Benchmark for Fe2P2O7 (P-1)

Volume: calculated: r²SCAN+U 11.21 Å³/atom; HSE06 11.47 Å³/atom; r2SCAN 11.17 Å³/atom | expt.: 11.12 Å³/atom (diffraction)